La4Rh3 (I-43d) by r²SCAN -> calculated band gap 0.0 eV
RbAgO (I4/mmm) by r²SCAN+rVV10 -> energy of formation -0.9 eV per atom
Ti$_{3}$B$_{2}$ (P4/mbm) by r²SCAN -> energy of formation -0.6 eV per atom
MnFe$_{2}$O$_{2}$F$_{4}$ (Pnnm) by r²SCAN+U -> energy of formation -2.4 eV per atom
K$_{4}$RuO$_{4}$ (I4/m) by r²SCAN -> density 3.28 g/cm³, energy above competing phases -23 meV/atom, cohesive energy 3.76 eV/atom
Pt$_{3}$Ga (P6$_{3}$/mmc) by r²SCAN -> density 18.13 g/cm³, energy above competing phases 105 meV/atom, cohesive energy 5.34 eV/atom, states at Fermi level 0.82 per eV per atom
K$_{2}$Ag$_{2}$F$_{9}$ (C2/m) by r²SCAN -> density 3.43 g/cm³, energy above competing phases 69 meV/atom, cohesive energy 2.91 eV/atom
NbFe6Ge6 (P6/mmm) by GGA-PBE -> energy of formation -0.2 eV per atom
FeVF$_{6}$ (R-3) by HSE -> band gap by HSE06 2.29 eV
TmNi3Be2 (P6/mmm) by GGA-PBE (remark: 4f levels left out) -> calculated band gap 0.0 eV
ZnMo$_{6}$S$_{8}$ (P-1) by r²SCAN -> energy of formation -0.8 eV per atom
PdCl$_{2}$ (Immm) by r²SCAN+rVV10 -> volume 23 Å³ per atom [measured: PdCl2 (Pnnm): volume = 23.33 Å³/atom (diffraction)]
Co$_{4}$AlP$_{3}$ (Pc) by r²SCAN -> volume 11 Å³ per atom
Mn$_{3}$CrO$_{8}$ (P1) by r²SCAN+U -> volume 11 Å³ per atom
ZrBe (Cmcm) by GGA-PBE -> net moment 0.0 μB per atom
UPdGe (Pnma) by r²SCAN -> volume 20 Å³ per atom